Calculated properties

crystal & space group & system & theory & result & experiment \\
\hline
Cu2CdSnO4 & C2/m & - & MACE-MPA-0 (machine-learned potential) & polycrystalline shear modulus in the Voigt-Reuss-Hill approximation 30.09 GPa; modulus of elasticity (Hill average) 81.51 GPa & - \\
zinc-blende CdSe & F-43m & - & TPSS & calculated minimum direct band gap 0.707 eV & band gap = 1.7 eV (zincblende, 300 K) \\
Na3Co3TeO8 & C2/m & - & PBE+U & ΔEf -1.63 eV per atom & - \\
cubic KTO & - & +1.6% biaxial strain in the (001) plane & DFT-PBEsol & lowest q = 0 optical phonon frequency ν_opt (minus sign if imaginary) -147.7 cm⁻¹; ε∞ (isotropic average) 5.616; orientationally averaged refractive index in the long-wavelength limit 2.370; optical birefringence (extraordinary minus ordinary) -0.017 & unstrained KTaO3 (Pm-3m): electronic permittivity = 4.3 (single crystal, infrared reflectivity); unstrained KTaO3 (cubic perovskite, Pm-3m): refractive index = 2.24 (at 633 nm, 298 K) \\